Simulation summary

ScInN2 (space group R-3m) (+2% biaxial strain in the (10-10) plane) was studied in DFT-PBEsol (remark: doubtful), where its strain energy per atom equals 10.91 meV/atom.
Within optB88-vdW, Pt (space group Im-3m) is found to have a volume per atom of 15.9 Å³/atom. Measurements on Pt (Fm-3m) find a volume of 15.09 Å³/atom (diffraction).
1T-PtSe2 (space group P-3m1) was studied in DFT-PBE, where its electronic DOS in a window of about ±0.2 eV centered on the Fermi energy equals 0.231 states/eV per atom and its mean Fermi velocity ⟨vF⟩ equals 4.765 10⁵ m/s.
Within DFT-PBEsol, Au2AgIn (space group P3m1) is found to have an electronic DOS in a window of about ±0.2 eV centered on the Fermi energy of 0.243 states/eV per atom, a mean Fermi velocity ⟨vF⟩ of 10.43 10⁵ m/s, a ħω_p (directional average) of 6.882 eV, an ab-plane unscreened plasma frequency of 6.771 eV, a free-carrier plasma energy in the c direction of 7.098 eV and an orientationally averaged ρλ figure of merit of 11.95 10⁻¹⁶ Ω m².
GeHfO4 (space group P-421m) was studied in DFT-PBEsol, where its volume per atom equals 10.9 Å³/atom. Experiment gives GeHfO4 (I41/a) a volume of 10.34 Å³/atom (diffraction).
InGaP2 (space group P3m1) was studied in DFT-PBEsol (remark: doubtful), where its ε(0) equals 13.4.
Li2InCd (space group Fm-3m) was studied in SevenNet-l3i5 (machine-learned potential), where its lowest Γ-point phonon frequency excluding acoustic modes (imaginary reported as negative) equals 61.78 cm^-1.
PtS2 (space group P63mc) was studied in DFT-HSE06, where its calculated electronic band gap equals 1.23 eV. In the lab, PtS2 (P-3m1) shows a band gap of 0.95 eV.
KCr3O8 (space group C2/m) (+1% uniaxial strain along [001]) was studied in DFT-PBEsol, where its net magnetization equals 0.25 μ_B/atom.
Within DFT-PBE, ReO3-type ScF3 is found to have a lowest Γ-point phonon frequency excluding acoustic modes (imaginary reported as negative) of 129.5 cm^-1, an average electronic part of the relative permittivity of 2.230, a n_avg (long-wavelength limit, mean over directions) of 1.493 and a signed birefringence (nε − nω) of 0.000. When it is measured, the refractive index is 1.401 (at 589 nm, only one index listed).
Within DFT-r2SCAN, alpha-Hf is found to have a lowest Γ-point phonon frequency excluding acoustic modes (imaginary reported as negative) of 87.49 cm^-1.
Within SevenNet-l3i5 (machine-learned potential), AlB2-type NbB2 (space group P6/mmm) (-2% uniaxial strain along [0001]) is found to have a volume per atom of 9.3 Å³/atom.
MgCdSSe (space group P3m1) (+3.6% uniaxial strain along [11-20], other dimensions held) was studied in GLLB-SC, where its calculated electronic band gap equals 3.02 eV.
Ge5Si3 (space group P3m1) was studied in DFT-r2SCAN, where its volume per atom equals 21.6 Å³/atom.
Within HSE03, ZrTiO4 (space group Cmmm) is found to have a calculated electronic band gap of 3.35 eV. Measurements on ZrTiO4 (alloy, Pbcn) find a band gap of 3.65 eV (diffuse reflectance at room temperature).
BiSbSe3 (space group C2) was studied in DFT-PBEsol, where its average distance from the Se site to the atoms in its nearest-neighbour shell equals 2.840 Å.
Cd3Sc2SiO8 (space group Cm) (on the lattice of Cd3Ga2SiO8) was studied in DFT-PBE, where its CBM effective mass equals 0.31 m_0.
Within DFT-r2SCAN, BeTeO4 (space group I-4) is found to have a mass density of 3.746 g/cm³, a mean nearest-neighbor separation of 1.655 Å, a lattice constant a of 4.911 Å, a c of 7.373 Å and a mean distance d_avg of the 4 nearest atoms from the Te site of 1.816 Å.
Within DFT-PBEsol, B2 AlRh (space group Pm-3m) (on the lattice of FeRh) is found to have an orientationally averaged ρλ figure of merit of 16.84 10⁻¹⁶ Ω m², a Hill-averaged Poisson ratio of 0.302, a longitudinal wave speed cL in a polycrystal of 6.514 km s⁻¹, a shear sound speed (polycrystalline) of 3.472 km s⁻¹ and a Debye temperature derived from elastic moduli of 489.1 K.
Within HSE06@PBE, LaH2F (space group P6/mmm) (-3% uniaxial strain along [11-20], other dimensions held) is found to have a calculated electronic band gap of 3.16 eV.
Within HSE06@PBE, sibirskite (CaHBO3) (+1% biaxial strain in the (001) plane) is found to have a calculated Eg^dir of 6.630 eV.
Nd2PdO4 (space group I4/mmm) was studied in SevenNet-0 (machine-learned potential), where its volume per atom equals 14.6 Å³/atom.
Within MACE-MPA-0 (machine-learned potential), Li4In2GaAs (space group R-3m) is found to have a B0 of 38 GPa.
CdIn2SnO6 (space group P-6m2) was studied in DFT (LDA), where its formation energy equals -1.56 eV atom⁻¹.
CuAgInSn (space group P3m1) (+3% biaxial strain in the (10-10) plane, other dimensions held) was studied in DFT-PBEsol, where its electronic DOS in a window of about ±0.2 eV centered on the Fermi energy equals 0.395 states/eV per atom, its mean Fermi velocity ⟨vF⟩ equals 9.281 10⁵ m/s, its strain energy per atom equals 15.96 meV/atom and its mean in-plane stress (negative in compression) equals 4.019 GPa.
Within MACE-MPA-0 (machine-learned potential), L12 La3In (space group Pm-3m) is found to have a Hill shear modulus of 22.35 GPa, a VRH-averaged elastic modulus E of 55.70 GPa, a single-crystal elastic constant C11 of 59.90 GPa, a single-crystal elastic constant C12 of 24.88 GPa, a single-crystal elastic constant C44 of 26.32 GPa and a Hill-averaged Poisson ratio of 0.246.
Within DFT-PBEsol, PbZn2SeTe2 (space group Imm2) is found to have a formation energy of -0.32 eV atom⁻¹.
Within DFT-r2SCAN, a 2D sheet of Mo3ReS8 (+2% biaxial strain in its plane) is found to have a work function φ of 4.66 eV.
Within PBE+D3(BJ), Al4Te2SeS (space group P3m1) is found to have a CBM effective mass of 0.44 m_0.
Within DFT-PBEsol, Ge2ZrTiO8 (space group Pmm2) is found to have a formation energy of -2.33 eV atom⁻¹.
hexagonal Li3Sb (space group P63/mmc) was studied in rSCAN, where its calculated Eg^dir equals 2.262 eV. Experiment gives Li3Sb (Fm-3m) a smallest direct gap of 3.1 eV (film, optical).
GeHfO3 (space group Amm2) was studied in MACE-MPA-0 (machine-learned potential), where its volume per atom equals 14.2 Å³/atom.